Computed values

## Rh<sub>4</sub>SbAs (R-3m, No. 166)
PET-OMAD-S (machine-learned potential) results
heat of formation: -0.4 eV per atom

## Sb<sub>4</sub>Se<sub>3</sub>TeS<sub>2</sub> (Cm, No. 8)
PET-MAD-S 1.6+D3(BJ) (machine-learned potential) results
heat of formation: -0.3 eV per atom

## PdTeSe (C2/m, No. 12)
PET-OMat-S (machine-learned potential) results
heat of formation: -0.3 eV per atom

## tantalum tungsten oxide TaWO<sub>4</sub> (Cmmm, No. 65)
PBE results
heat of formation: -2.2 eV per atom

## tin lead fluoride Sn<sub>3</sub>PbF<sub>8</sub> (Pm-3m, No. 221)
PBE results
remark: doubtful: it includes the strain energy of another functional's geometry
heat of formation: -2.2 eV per atom

## HfSi<sub>2</sub>N<sub>4</sub> (I-42d, No. 122)
PBEsol results
heat of formation: -1.2 eV per atom

## iron cobalt zinc oxide Fe<sub>2</sub>Co<sub>3</sub>ZnO<sub>8</sub> (Imm2, No. 44)
PBEsol results
heat of formation: -1.2 eV per atom

## TiSiC2 (P3m1)
PET-OMAD-S (machine-learned potential) results
heat of formation: -0.1 eV per atom

## cesium rubidium selenide CsRb<sub>3</sub>Se<sub>6</sub> (Cm, No. 8)
rSCAN results
remark: doubtful: it includes the strain energy of another functional's geometry
heat of formation: -0.9 eV per atom

## indium antimonide InSb
LDA results
heat of formation: -0.1 eV per atom
experiment: formation enthalpy -30.5 kJ/mol (298.15 K)

## SnPbGe<sub>2</sub>Si<sub>20</sub> (P1, No. 1)
PET-OMat-S (machine-learned potential) results
heat of formation: 0.1 eV per atom

## Mn-Fe-Ni compound MnFeNi<sub>6</sub> (Fm-3m, No. 225)
LDA results
remark: doubtful: it includes the strain energy of another functional's geometry
heat of formation: 0.0 eV per atom

## hafnium zirconium nitride Hf<sub>5</sub>ZrN<sub>6</sub> (C2/m, No. 12)
r2SCAN results
heat of formation: -2.0 eV per atom

## manganese germanide Mn<sub>3</sub>Ge (P6<sub>3</sub>/mmc, No. 194)
MACE-MPA-0 (machine-learned potential) results
heat of formation: -0.1 eV per atom

## RbWN2F (P4/mmm)
PET-MAD-S 1.6 (machine-learned potential) results
heat of formation: -0.9 eV per atom

## platinum palladium silicide PtPdSi<sub>2</sub> (Pmn2<sub>1</sub>, No. 31)
r2SCAN+rVV10 results
remark: doubtful: it includes the strain energy of another functional's geometry
heat of formation: -0.6 eV per atom

## strontium platinum oxide Sr<sub>2</sub>Pt<sub>3</sub>O<sub>8</sub> (R-3m, No. 166)
WC results
heat of formation: -1.5 eV per atom

## alpha-Pt<sub>2</sub>Si
PBE results
remark: doubtful: it includes the strain energy of another functional's geometry
heat of formation: -0.7 eV per atom
experiment: formation enthalpy -190 kJ/mol (298.15 K, calorimetry)

## Pb<sub>2</sub>BiSbS<sub>6</sub> (C2/m, No. 12)
PET-MAD-S 1.6 (machine-learned potential) results
heat of formation: -0.3 eV per atom

## RuO2 (P42/mnm)
optB88-vdW results
heat of formation: -1.4 eV per atom
experiment: formation enthalpy -72.8 kcal/mol (298 K)

## scandium aluminum gallium oxide ScAlGa<sub>2</sub>O<sub>6</sub> (R3, No. 146)
PBEsol results
heat of formation: -2.6 eV per atom

## Bi<sub>2</sub>As<sub>2</sub>Se<sub>3</sub>Te<sub>3</sub> (Pm, No. 6)
PBE+D3(BJ) results
heat of formation: -0.1 eV per atom

## Zr<sub>6</sub>C<sub>2</sub>PN (R3, No. 146)
PBE results
heat of formation: -0.9 eV per atom

## Fe-Co-Pt-Ni compound FeCoPtNi (P4mm, No. 99)
LDA results
remark: doubtful
heat of formation: 0.0 eV per atom